Computed values

In₂MoO₆ (P3̄1m, No. 162), neutral O vacancy (VO), supercell of 27 atoms by GGA-PBEsol -> mean outward displacement of first-shell atoms from the defect site -0.254 Å, maximum change in position of a host atom 0.630 Å
ordered Mg₀.₆Zn₀.₄O (C2/m, No. 12), (100) facet, 13.0 Å thin film by GGA-PBE -> ionization potential (IP) 4.1 eV
zincblende SnC (F4̄3m, No. 216), substitutional N impurity at the C site (NC), substitution level 1/16 by GGA-PBEsol -> computed max. energy gap near EF 0.493 eV, computed energy of the lowest unoccupied state relative to the highest occupied state 0.000 eV
Se (P3121), Cl substituting for Se, 3.7% Cl by PBE+D3(BJ) -> unit-cell edge length a 4.101 Å, unit-cell parameter c 5.091 Å, mean dopant–neighbour distance over the 2 closest atoms 2.758 Å, per-atom volume change ΔV/V0 1.322 %
AlBN₂ (R3m, No. 160), (112̄0) facet, 8.5 Å thin film by rSCAN (remark: doubtful: it includes the strain energy of another functional's geometry) -> surface formation energy 1.4 J/m^2
In3Al3SbP2As3 (P31m) by r²SCAN -> volume per atom 26 Å³/atom
TaW₂ (Fmmm, No. 69), (001) facet, 20.3 Å thin film by GGA-PBEsol -> vacuum work function 4.9 eV
Lu₂O₃ (Ia3̄, No. 206), neutral O vacancy (VO), 40-atom simulation cell, O-rich chemical potentials by r²SCAN -> E_f 7.0 eV
Ta2MoC3 (C2/m) by r²SCAN -> volume per atom 11 Å³/atom
HfTiSe4 (C2/m), sheet, 1 layer by GGA-PBE -> computed band gap 0.0 eV
Sr3As4 (Fdd2), (010) surface, 13.3 Å film by PBE+D3 (remark: doubtful: it includes the strain energy of another functional's geometry) -> surface formation energy 0.7 J/m^2
Hf (P6/mmm, No. 191) by GGA-PBE -> D(E) averaged from about 0.2 eV below to about 0.2 eV above EF 0.766 states/eV per atom, mean Fermi speed 3.784 10⁵ m/s
TaAs (I4₁md, No. 109), (100) facet, 8.6 Å thin film by HSEsol (remark: doubtful: the step to a band edge, which was taken from another method's bands, may not hold here) -> vacuum work function 5.1 eV
MoAlB MAB phase, substitutional W impurity at the Mo site (WMo), 10% W substitution by r2SCAN+D3(BJ) -> D(E) averaged from about 0.4 eV below to about 0.4 eV above EF 0.199 states/eV per atom
W₃GeSi₅ (Cm, No. 8), (010) facet, 9.1 Å thin film by PET-MAD-S 1.6 (machine-learned potential) -> surface formation energy 2.1 J/m^2
ordered WS₁.₂₅Se₀.₇₅ (Cm, No. 8), two-dimensional structure, thickness of 2 layers by LDA (remark: doubtful) -> EA 3.7 eV
NbVO5 (Cm), Sn substituting for Nb, 1 in 4 by GGA-PBEsol -> energy of substitution 5.9 eV
Ga5PAs4 (Cm), neutral As-on-Ga antisite (site 4 of 5), 30-atom cell by PBE+D3(BJ) -> total spin moment per cell 0.000 Bohr magnetons, max. atomic spin moment ms 0.000 Bohr magnetons
demicheleite-(Br) (BiSBr) (Pnma), Cd substituting for Bi, 1 in 8 by r2SCAN+D3(BJ) -> unit-cell edge length a 8.352 Å, b-axis length 4.056 Å, unit-cell parameter c 9.650 Å, mean dopant–neighbour distance over the 5 closest atoms 2.770 Å, per-atom volume change ΔV/V0 -0.895 %
ordered Ge₀.₅Si₀.₅O₂ (Pc, No. 7), (010) facet, 10.2 Å thin film by PBE0@PBE -> EA 3.5 eV
chalcopyrite CuInS₂ (I4̄2d, No. 122), (110) facet, 3.9 Å thin film by HSE03 -> computed Eg (direct) 2.250 eV [expt.: bulk CuInS2 (chalcopyrite, I-42d): band gap 1.53 eV (single crystal, 300 K, spectroscopic ellipsometry)]
Y3TlZnAs3P (R3m) by rev-vdW-DF2 (remark: doubtful: it includes the strain energy of another functional's geometry) -> mixing energy relative to Y₃TlZnP₄ and Y₃TlZnAs₄ in the P4̄3m structure -0.923 meV per atom
ordered Ga₀.₅Al₀.₅As (Pmc2₁, No. 26), (010) facet, 13.8 Å thin film by GGA-PBE -> ionization potential (IP) 5.0 eV
ThPb, (11-20) film, about 9 Å thick by r²SCAN -> vacuum work function 3.2 eV